Within PBEsol, TiTaSiGe (Pmmm) is found to have a density of states within about 0.2 eV of the Fermi energy of 0.531 states/eV per atom.

KMoS2 (P-1) (-1% uniaxial strain along [100]) was studied in PBE, where its volume equals 20 A^3/atom.

Within r2SCAN, rhombohedral La2RuAlO6 (R-3) (-1.5% strain along [0001], no Poisson relaxation) is found to have a density of states within about 0.2 eV of the Fermi energy of 0.417 states/eV per atom, a spin polarisation in the vicinity of the Fermi level of -99.88 % and a highest spin magnetic moment among all atomic sites of 0.737 μ_B.

α-quartz beryllium fluoride ((0001) biaxial strain, ε_∥ = +1.5%, ε_⊥ = 0) was studied in r2SCAN, where its calculated band-gap energy equals 9.1 eV.

hexagonal SnGe (P63/mmc) was studied in PBEsol, where its density of states within about 0.2 eV of the Fermi energy equals 0.506 states/eV per atom and its energy difference ΔE with respect to the I-4m2 phase equals 42.56 meV/atom.

Within PBE, rhombohedral Li2HfWO6 (R3) (uniaxial strain ∥ [0001]: +3.6%) (remark: doubtful: the result may have an error that comes from the set-up or the analysis) is found to have a m_e* of 1.13 m₀.

trigonal HfSi7C8 (P3m1) was studied in GFN1-xTB (tight binding), where its volume equals 12 A^3/atom.

KAlTe2 (I4/mcm) (-1% biaxial strain in the (001) plane) was studied in MACE-MPA-0 (machine-learned potential), where its ΔE vs. the undeformed cell equals 0.709 meV/atom and its direction-averaged in-plane stress σ_ip (positive for tension) equals -0.344 GPa.

Within PBE+D3(BJ), trigonal WMoSe4 (P-3m1) is found to have a volume of 20 A^3/atom.

Within LDA, BiCu (P63/mmc) is found to have a density of states within about 0.2 eV of the Fermi energy of 0.416 states/eV per atom and an average electron speed at the Fermi level of 8.588 10⁵ m/s.

Within LDA, monoclinic titanium orthosilicate (C2) is found to have a calculated direct band gap of 3.757 eV.

Within optB88-vdW, TaSn2Se6 (P-3m1) (+3% biaxial strain in the (0001) plane) is found to have a volume of 27 A^3/atom.

Within PBE+D3, orthorhombic Cs3Rb3O2Br2 (Fmmm) ((001) biaxial strain, ε_∥ = +3%, ε_⊥ = 0) (remark: doubtful: the gap is so narrow that the bands may be crossed or inverted) is found to have a calculated band-gap energy of 0.1 eV.

Within PBEsol+U, BaSrTi2O6 (P4/mmm) (remark: doubtful) is found to have a hole effective mass m_h* harmonically averaged over directions of 1.115 m₀.

trigonal Ga2NSb (P3m1) was studied in PBE, where its density equals 5.737 g/cm3, its ⟨d_NN⟩ equals 2.175 Å, its cell parameter a equals 3.712 Å, its length of lattice vector c equals 6.674 Å and its mean Sb-site bond distance (CN = 4) equals 2.653 Å.

Within PBE, rhombohedral alumina (R3m) is found to have a volume of 9 A^3/atom. In experiments on Al2O3 (R-3c), the volume is 8.47 Å³/atom (300 K, diffraction).

Within HSE06@PBE, TaSbO5 (Cmcm) is found to have a calculated direct band gap of 2.644 eV.

orthorhombic tridymite (silica) (C2221) was studied in PBE, where its volume equals 15 A^3/atom. Measurements on it find a volume of 15.08 Å³/atom (diffraction).

FeNiB2 (Amm2) (-1.2% uniaxial strain along [010]) was studied in LDA, where its total magnetic moment per atom equals 0.1 Bohr magnetons per atom.

Within MS2, orthorhombic Ca2CdGe (Fmmm) (remark: doubtful: it includes the strain energy of another functional's geometry) is found to have an enthalpy of formation of -0.4 eV per atom.

Within LDA, Li2TaAsO6 (R-3) (remark: doubtful: it includes the strain energy of another functional's geometry) is found to have an enthalpy of formation of -2.5 eV per atom.

Within PET-OMAD-S+D3(BJ) (machine-learned potential), Ga2AlAs2Sb (Cm) (-1.5% uniaxial strain along [001]) is found to have a volume of 24 A^3/atom.

Within LDA, InGa2AlSb4 (Pm) is found to have a m_e* of 0.02 m₀.

fluorite-type purple plague (at a pressure of 3 GPa) was studied in PBE, where its volume equals 18 A^3/atom. When AuAl2 (Fm-3m) at ambient pressure is measured, the volume is 18.00 Å³/atom (diffraction).

Within PET-OMat-S (machine-learned potential), tetragonal CaIn2Si2 (P4mm) is found to have a volume of 29 A^3/atom.

trigonal Ga3InP4 (P3m1) was studied in PBEsol, where its enthalpy of formation equals -0.3 eV per atom.

Within PBEsol, LiInO2 (I41/amd) (+2% uniaxial strain along [001], other dimensions held) (remark: without LO-TO splitting) is found to have a highest Γ-point phonon frequency of 539 cm⁻¹.

A sheet of NbWSe4 was studied in WC (remark: doubtful: it includes the strain energy of another functional's geometry), where its enthalpy of formation equals -0.7 eV per atom.

Within PBE, a freestanding sheet of ZnSc2S4 is found to have a calculated band-gap energy of 0.0 eV.

Within PET-MAD-S 1.6 (machine-learned potential), rhombohedral TiTa2NbN4 (R3m) is found to have an enthalpy of formation of -1.3 eV per atom.

Zn2SSe (P3m1) (+3% biaxial strain in the (0001) plane, other dimensions held) was studied in SevenNet-l3i5 (machine-learned potential), where its ΔE vs. the undeformed cell equals 16.85 meV/atom and its direction-averaged in-plane stress σ_ip (positive for tension) equals 3.813 GPa.

monoclinic HfMoO5 (C2/m) (uniaxial strain ∥ [100]: -0.8%) was studied in PBEsol, where its ΔE vs. the undeformed cell equals 0.584 meV/atom and its longitudinal stress in uniaxial tension (+) or compression (−) equals -1.591 GPa.